Calculated properties

With PBEsol, we obtain for rhombohedral BeHg4SeTe4 (R3m) a volume of 31 Å3/atom.
Calculations on monoclinic Co2La2O7Sr (Cm) with r2SCAN yield a largest atomic spin magnetic moment of 2.260 μ_B.
Calculations on YScIn2N4 (Fmmm) (+1.5% uniaxial strain along [010]) with PBE yield a longest center-to-vertex distance in the N coordination polyhedron of 2.539 Å and an average Poisson strain of -0.402 %.
Calculations on tetragonal InN2Y (P4/mmm) with r2SCAN yield an E_f of -1.0 eV per atom.
Calculations on cubic BaO3Ta (Pm-3m) (+3% biaxial strain in (111), no Poisson relaxation) with PBE yield an average nearest-neighbour interatomic distance of 2.270 Å, a shortest Ba–X distance (X in the first shell) of 2.943 Å and a longest center-to-vertex distance in the Ba coordination polyhedron of 3.001 Å.
Calculations on cubic HfPtSi (F-43m) with r2SCAN yield a static dielectric constant ε0 of 18.
Calculations on orthorhombic CNNb2 (Imm2) (+3% biaxial strain in (010), no Poisson relaxation) with LDA yield a computed electronic band gap of 0.0 eV.
With LAK, we obtain for rhombohedral BiPbSbSn (R3m) (keeping the PbSnAsBi lattice) a DOS within ~0.2 eV of EF of 0.447 states/eV per atom and a ⟨vF⟩ of 6.302 10⁵ m/s.
Calculations on Nd2ZnTiO6 (P4/mmm) with rigid-ion Morse (force field) yield a lowest optical-branch frequency at the BZ center (negative for an imaginary mode) of 48.94 cm-1.
Calculations on cubic ordered BaZr0.5Ti0.5O3 (Fm-3m) (biaxial ε∥ = +1%, (001) plane) with PBEsol yield a computed smallest direct gap of 2.311 eV.
With rSCAN, we obtain for cubic LaNaO6Ti2 (Fm-3m) an E_f of -3.4 eV per atom.
Calculations on FeB-type NiY with PBE (remark: doubtful: it includes the strain energy of another functional's geometry) yield an E_f of -0.4 eV per atom.
With HSE06@PBE, we obtain for trigonal Cd3SeTe2 (P3m1) a computed electronic band gap of 1.1 eV.
With PBEsol, we obtain for RbPbI2Br (Pmmm) (at 1.5 GPa) a conduction-band effective mass of 0.22 mₑ.
Calculations on trigonal La3LuO6 (P3m1) with PBEsol yield a crystal density of 7.558 g/cm^3, an average nearest-neighbour interatomic distance of 2.338 Å, a cell length a of 3.830 Å, a c-axis lattice parameter of 11.89 Å and a mean distance between the lutetium site and the 4 closest atoms of 2.225 Å.
With LDA, we obtain for tetragonal O2Zr (P4_2/nmc) (uniaxial [110] strain of +3.6%, laterally clamped) a conduction-band effective mass of 0.71 mₑ.
With PBE, we obtain for cubic Ge2LiO6Os (Fm-3m) (keeping the LiOsPb2O6 lattice) a DOS within ~0.2 eV of EF of 0.332 states/eV per atom.
Calculations on CrVO4-type PVO4 (Cmcm) (-1.2% uniaxial strain along [100]) with PBE (remark: not the ground state) yield a net spin moment of 0.3 μ_B/atom.
With PBE, we obtain for monoclinic O3ScY (P2/m) (biaxial ε∥ = -1%, (001) plane) a volume of 13 Å3/atom.
Calculations on hcp Cd (at p = 8 GPa) with PBEsol yield a cell length a of 2.896 Å, a c-axis lattice parameter of 5.217 Å, a crystal density of 9.850 g/cm^3, an average nearest-neighbour interatomic distance of 2.896 Å, a shortest Cd–X distance (X in the first shell) of 2.896 Å and a longest center-to-vertex distance in the Cd coordination polyhedron of 3.099 Å. Measurements on Cd (P63/mmc) at ambient pressure find a density of 8.64 g/cm³ (given as specific gravity). Measurements on Cd (hexagonal, P63/mmc) at ambient pressure find a = 2.98, c = 5.62 Å.
With PBEsol, we obtain for trigonal CNZr2 (P-3m1) a cell length a of 3.266 Å, a c-axis lattice parameter of 15.97 Å, a crystal density of 7.039 g/cm^3 and an average nearest-neighbour interatomic distance of 2.288 Å.
With PET-OMAD-S (machine-learned potential), we obtain for 8H-SZn (biaxial ε∥ = -1%, (0001) plane) a volume of 19 Å3/atom. Experimentally, unstrained SZn (8-layer polytype, P63mc) has a volume of 19.71 Å³/atom (diffraction).
With PBE, we obtain for trigonal AlGa4InN6 (P3m1) a conduction-band effective mass of 0.15 mₑ.
Calculations on trigonal As2B3Sb (P3m1) (-2.4% uniaxial strain parallel to [0001]) with PBEsol yield a cell length a of 3.503 Å, a c-axis lattice parameter of 8.358 Å, a crystal density of 5.684 g/cm^3, an average nearest-neighbour interatomic distance of 2.069 Å, a shortest As–X distance (X in the first shell) of 2.021 Å and a longest center-to-vertex distance in the As coordination polyhedron of 2.119 Å.
Calculations on Nb6PtPd (P4/mmm) (+1% biaxial strain in the (110) plane, other dimensions held) with PBE yield a computed electronic band gap of 0.0 eV.
With PBE+D3(BJ), we obtain for Zn2SeTe (P3m1) (remark: without LO-TO splitting) a top zone-centre optical mode of 215 cm-1.
With rev-vdW-DF2, we obtain for SnGeS2 (Pmn21) (+3.6% shear strain between [001] and [100]) an average nearest-neighbour interatomic distance of 2.553 Å, a shortest Sn–X distance (X in the first shell) of 2.655 Å and a longest center-to-vertex distance in the Sn coordination polyhedron of 2.673 Å.
Calculations on Mg2GeSiO6 (R3) (-1.2% biaxial strain in the (0001) plane) with PBEsol yield a hole effective mass (harmonic mean over directions) of 1.886 mₑ, an E(ε) − E(0) of 4.528 meV per atom and an average in-plane stress (tensile positive) of -6.198 GPa.
With PBEsol, we obtain for rhombohedral Pt3Sn2Zn3 (R3m) a DOS within ~0.2 eV of EF of 0.305 states/eV per atom.
Calculations on L11 CuNi (+2% biaxial strain in (0001), no Poisson relaxation) with PBEsol (remark: doubtful) yield a DOS within ~0.2 eV of EF of 0.896 states/eV per atom, a DOS spin polarization near EF of -18.48 % and an E(ε) − E(0) of 11.66 meV per atom.
With PBE, we obtain for trigonal As2Mg4O9 (P-3c1) (biaxial ε∥ = -3.6%, (0001) plane) a computed smallest direct gap of 3.468 eV.
With HSE06, we obtain for a 2D form of Hf2S8SnTi a conduction band minimum below the vacuum level of 5.5 eV.